Task: estimate the PET-OMAD-S (machine-learned potential) result for AgAu<sub>2</sub>AsS<sub>4</sub> (I-42m, no. 121).
Answer: formation energy 0.0 eV/atom

Task: estimate the SOGGA result for intermetallic W<sub>3</sub>Ta (R-3m, no. 166).
Answer: formation energy -0.1 eV/atom

Task: estimate the PET-MAD-S 1.6 (machine-learned potential) result for Rb<sub>2</sub>In<sub>4</sub>IClBr<sub>4</sub> (Cmmm, no. 65).
Answer: ω<sub>max</sub>(Γ) of the simulation cell 137.3 cm⁻¹

Q: What does optB88-vdW give for intermetallic ZrTi<sub>2</sub>Mo (P4/mmm, no. 123)?
A: The density of states within about 0.2 eV of the Fermi energy is 1.611 states/eV per atom and the mean Fermi speed is 2.858 10⁵ m/s.

Q: What does r²SCAN+D3(BJ)-ATM give for CsHS (P21/m) (on the lattice of CsHSe)?
A: The computed smallest direct gap is 3.516 eV.

Q: What does r2SCAN give for intermetallic MnGa<sub>4</sub> (Im-3m, no. 229) (+1% biaxial strain in the (111) plane)?
A: The lattice parameter along the a axis is 5.602 Å, the ρ is 6.308 g/cm3, the avg. NN distance r<sub>NN</sub> is 2.421 Å, the shortest bond length from Ga to its first coordination sphere is 2.403 Å, the distance from Ga to its farthest first-shell neighbor is 2.433 Å and the (111) out-of-plane strain is -0.391 %.
When unstrained MnGa4 (cubic PtHg4 type, Im-3m) is measured, a = 5.596 Å (300 K, powder X-ray diffraction).

Task: estimate the r2SCAN result for Ag2BiGaO4 (P-3m1).
Answer: harmonic mean of the directional hole effective masses 1.767 m0

Task: estimate the LDA result for Ge<sub>3</sub>SeTe<sub>2</sub> (P3m1, no. 156) (-1.2% biaxial strain in the (0001) plane).
Answer: E<sub>strained</sub> − E<sub>unstrained</sub> 2.533 meV/atom and average in-plane normal stress (+ tensile, − compressive) -1.403 GPa

Q: What does r2SCAN give for cadmium mercury selenide (CdHg<sub>3</sub>Se<sub>4</sub>) (I-42m, no. 121)?
A: The V/N is 29 Å3/atom.

Task: estimate the r²SCAN-L result for intermetallic Au<sub>2</sub>SnCuIn<sub>2</sub> (C2, no. 5).
Answer: density of states within about 0.2 eV of the Fermi energy 0.358 states/eV per atom

Q: What does GW (G₀W₀@HSE06) give for boron nitride (BN) (Fmm2, no. 42) (+1.5% shear strain between [100] and [010])?
A: The computed smallest direct gap is 6.833 eV.
Measurements on BN (hexagonal (layered), P63/mmc) find a smallest direct gap of 6.42 eV (film, 300 K, photocurrent excitation spectroscopy).

Task: estimate the r²SCAN-L result for Zr<sub>2</sub>Cu<sub>2</sub>Si<sub>2</sub>AsP (P4mm, no. 99).
Answer: V/N 16 Å3/atom

Task: estimate the MACE-MPA-0 (machine-learned potential) result for ScInCO (P6<sub>3</sub>mc, no. 186).
Answer: Hill-averaged shear modulus G<sub>H</sub> 46.04 GPa, isotropic Young's modulus in the Voigt–Reuss–Hill (VRH) scheme 121.2 GPa, single-crystal elastic constant C11 208.2 GPa, single-crystal elastic constant C12 81.56 GPa, single-crystal elastic constant C13 59.02 GPa and single-crystal elastic constant C33 178.8 GPa

Q: What does vdW-DF3-opt2 give for BeTe (F-43m)?
A: The V/N is 22 Å3/atom.

Task: estimate the WC result for intermetallic LiTaOsSn (F-43m, no. 216).
Answer: effective mass of electrons 0.42 m0

Q: What does PET-MAD-S 1.6 (machine-learned potential) give for hafnium zirconium ruthenium antimonide (Hf<sub>3</sub>ZrRu<sub>4</sub>Sb<sub>4</sub>) (P-43m, no. 215)?
A: The formation energy is -0.6 eV/atom.

Task: estimate the PBEsol on HSE06 bands + spin-orbit coupling result for AlB3N4 (Pm).
Answer: orientation-averaged electron mobility at 300 K 102.0 cm² V⁻¹ s⁻¹, electron mobility parallel to the applied stress at 300 K 73.04 cm² V⁻¹ s⁻¹, mean transverse electron mobility (⊥ to the loading axis, 300 K) 116.5 cm² V⁻¹ s⁻¹, Tr(μ<sub>h</sub>)/3 at T = 300 K 29.59 cm² V⁻¹ s⁻¹, hole mobility parallel to the applied stress at 300 K 15.36 cm² V⁻¹ s⁻¹ and μ<sub>p</sub> (⊥ stress, avg., 300 K) 36.71 cm² V⁻¹ s⁻¹

Q: What does HSE06 give for intermetallic ScNbIn (I4mm, no. 107)?
A: The lowest zone-centre optic mode frequency (negative when imaginary) is 156.2 cm⁻¹.

Q: What does HSE06 give for AgInTe2 (I-42d)?
A: The computed smallest direct gap is 0.956 eV.
Measurements on AgInTe2 (I-42d) find a smallest direct gap of 1.12 eV (300 K, absorption).

Task: estimate the PET-OMat-S (machine-learned potential) result for barium lithium gold arsenide (Ba<sub>2</sub>LiAuAs<sub>2</sub>) (P-6m2, no. 187) (+1% biaxial strain in the (10-10) plane).
Answer: V/N 28 Å3/atom

Task: estimate the rev-vdW-DF2 result for MnTiF6 (R-3).
Answer: highest spin moment of any atom 4.492 μ_B

Q: What does HSE06 give for intermetallic Ta<sub>3</sub>NbRh<sub>4</sub> (I4/mmm, no. 139)?
A: The density of states within about 0.2 eV of the Fermi energy is 0.614 states/eV per atom.

Q: What does LDA give for barium zinc silicide (Ba<sub>2</sub>ZnSi) (R3m, no. 160)?
A: The formation energy is -0.3 eV/atom.

Task: estimate the r2SCAN result for MgTaCo2 (P4/mmm).
Answer: formation energy -0.1 eV/atom

Task: estimate the r2SCAN result for tantalum molybdenum silicide (Ta<sub>2</sub>MoSi<sub>2</sub>) (P4/mbm, no. 127).
Answer: phonon-limited basal-plane resistivity at 300 K 39.24 uOhm cm, c-axis resistivity due to electron-phonon scattering at 300 K 52.43 uOhm cm, dimensionless electron–phonon coupling λ<sub>el</sub>-ph 0.581 and electronic MFP λ<sub>e</sub> (T = 300 K) 3.725 nm

Task: estimate the PBEsol result for intermetallic TaMo<sub>5</sub> (Cmmm, no. 65) (at 10 GPa).
Answer: V/N 15 Å3/atom

Task: estimate the PET-OMat-S (machine-learned potential) result for L10 MnPd (P4/mmm) (-2.25% uniaxial strain along [110]) (remark: doubtful: it relaxed to a cell whose proportions differ from the given one's by over 8%).
Answer: V/N 15 Å3/atom
In experiments on unstrained MnPd (P4/mmm), the volume is 14.84 Å³/atom (diffraction).

Q: What does LDA give for Sn<sub>4</sub>S<sub>5</sub>Se<sub>3</sub> (P3m1, no. 156)?
A: The effective mass of electrons is 0.30 m0.

Q: What does HSE06 give for indium oxide (In<sub>2</sub>O<sub>3</sub>) (P6<sub>3</sub>/mmc, no. 194)?
A: The lowest zone-centre optic mode frequency (negative when imaginary) is 69.12 cm⁻¹.

Q: What does MACE-MPA-0 (machine-learned potential) give for intermetallic ScTiFe<sub>4</sub> (F-43m, no. 216)?
A: The formation energy is -0.3 eV/atom.

Task: estimate the r2SCAN result for yttrium scandium indium nitride (YScIn<sub>2</sub>N<sub>4</sub>) (P4mm, no. 99) (+2% biaxial strain in the (001) plane).
Answer: lowest zone-centre optic mode frequency (negative when imaginary) -32.49 cm⁻¹

Q: What does r²SCAN+D3(BJ)-ATM give for scandium indium gallium nitride (Sc<sub>2</sub>InGa<sub>2</sub>N<sub>5</sub>) (C2/m, no. 12)?
A: The effective mass of electrons is 0.59 m0.